First-principles data

MAX-phase Ta2GaC, (10-10) surface
functional: r²SCAN
work function: 3.99 eV

YNi2B2C (I4/mmm), wavelength: 633, thickness: 10
functional: GGA-PBEsol
yellowness b*: -3
chroma C*: 3
share of sunlight that a flat surface absorbs: 44 %
transmittance of daylight through a film 10 nm thick: 23 %
width of the hyperbolic range of photon energy: 0.00 eV
contrast of the reflectance between polarisations at 633 nm: 5 points

HgP2 (P-3m1)
functional: HSE
theoretical band gap: 0.17 eV

Mn3Al2Si3O12 (Ia-3d)
functional: r²SCAN+U
density: 4.19 g/cm³
energy above competing phases: -19 meV/atom
measured: density 4.16 g/cm³ (spessartine, natural gem, specific gravity)

Fe7Ni3 (P4/mmm)
functional: r²SCAN
largest atomic moment: 2.90 μB
magnetisation: 2.18 T
size of the spin polarisation at Fermi level: 59 %
lead of parallel spins over the best other order: 25 meV per magnetic atom
measured: Fe0.7Ni0.3 (alloy, fcc, Fm-3m): saturation moment per atom 1.16 μB (powder, 5 K, 5 μm single-crystal particles, magnetization curve extrapolation)

Tl2HfTe3 (P2_1/m)
functional: HSE
theoretical band gap: 0.32 eV

As4S4 (C2/c), (112) surface
functional: r²SCAN+rVV10
surface energy: 0.18 J/m2

InVO4-I, element: H
functional: HSE
mean binding energy of H in the voids: 0.56 eV
swelling on filling with H: -0.1 %
theoretical band gap once filled with H: 3.09 eV

NaF (Fm-3m), temperature: 300
functional: Boltzmann equation in PET-MAD, on a structure that the potential relaxed and DFT didn't
mean lattice thermal conductivity at 300 K by the Boltzmann equation in a learned potential: 19.73 W/(m K)
lattice thermal conductivity in its best direction at 300 K by the Boltzmann equation in a learned potential: 19.73 W/(m K)
lattice thermal conductivity in its worst direction at 300 K by the Boltzmann equation in a learned potential: 19.73 W/(m K)
ratio of the best direction's lattice thermal conductivity to the worst's at 300 K by the Boltzmann equation in a learned potential: 1.00
mean lattice thermal conductivity with one isotope of each element at 300 K by the Boltzmann equation in a learned potential: 19.73 W/(m K)
mean width of the phonons, as a share of their frequency, at 300 K by the Boltzmann equation in a learned potential: 1.90 %
measured: thermal conductivity 18.7 W/(m K) (295 K, experimental value quoted from Smirnov)

MnCr2Se2S2 (F-43m)
functional: r²SCAN
formation energy: -0.99 eV/atom

Co5Ga (C2/m)
functional: G0W0@r²SCAN
lifetime of electrons at 2 eV by G0W0: 2.6 fs
inelastic mean free path of electrons at 2 eV by G0W0: 1.79 nm
inelastic mean free path of electrons at 5 eV by G0W0: 1.4 nm
lifetime of holes at 2 eV by G0W0: 3.8 fs
inelastic mean free path of holes at 2 eV by G0W0: 0.6 nm

KN5 (Pnma), (101) surface
functional: r²SCAN
surface energy: 0.07 J/m2

VSiO3 (C2/c)
functional: Boltzmann equation in r²SCAN+U
share of the lattice thermal conductivity that is tunnelling between modes at 300 K by the Boltzmann equation in r2SCAN+U: 1.84 %
mean width of the phonons, as a share of their frequency, at 300 K by the Boltzmann equation in r2SCAN+U: 0.70 %

KZnP (P6_3/mmc), (0001) surface
functional: r²SCAN
surface energy: 0.52 J/m2

ordered SrZr0.2Ti0.8O3 (R-3m)
functional: r²SCAN+rVV10
volume: 12.3 Å³/atom

LiZnInF6 (P321)
functional: r²SCAN
shear modulus: 29 GPa
Young's modulus: 76 GPa